First-principles data

When D022 TaPd3 (I4/mmm) (+3% biaxial strain in the (001) plane, other dimensions held) is calculated with CHGNet 0.3.0 (machine-learned potential) (remark: without LO-TO splitting), the highest zone-center phonon frequency is 119 cm-1.

We ran PBEsol+DMFT on rhombohedral CaVO2 (R-3m, no. 166) (remark: not the ground state) and found that its largest lasting moment of a d shell in the paramagnet is 2.909 μB and its largest instantaneous moment of a d shell is 2.987 μB.

We ran SevenNet-l3i5 (machine-learned potential) on cubic Y4C3 (I-43d, no. 220) and found that its volume is 17.2 Å³/atom.

When cubic ScNbCr4 (F-43m, no. 216) is calculated with HSE06, the Poisson's ratio (Hill average) is 0.361, the longitudinal speed of sound in a polycrystal is 6.637 km/s, the transverse speed of sound in a polycrystal is 3.091 km/s and the elastic Debye temperature is 431.4 K.

We ran HSE06 on tetragonal La2AuO2 (I4/mmm, no. 139) and found that its density of states within about 0.2 eV of the Fermi level is 0.239 states/eV per atom.

When tetragonal GaAl2As3 (I-4m2, no. 119) is calculated with HSE12, the calculated smallest direct gap is 2.391 eV.

We ran DD-RSH-CAM on Mg2CdZnTe4 (Cm) and found that its calculated smallest direct gap is 2.745 eV.

When tetragonal Ba2OTe (P4/nmm, no. 129) is calculated with r2SCAN, the lattice constant a is 5.072 Å, the lattice constant c is 10.06 Å, the density is 5.367 g/cm³, the mean distance to the nearest neighbour is 2.795 Å, the shortest distance from O to its first shell of neighbours is 2.445 Å and the longest distance from O to its first shell of neighbours is 2.689 Å. In the lab, Ba2OTe (P4/nmm) shows a = 5.034, c = 9.944 Å (single crystal, 200 K, single-crystal X-ray diffraction).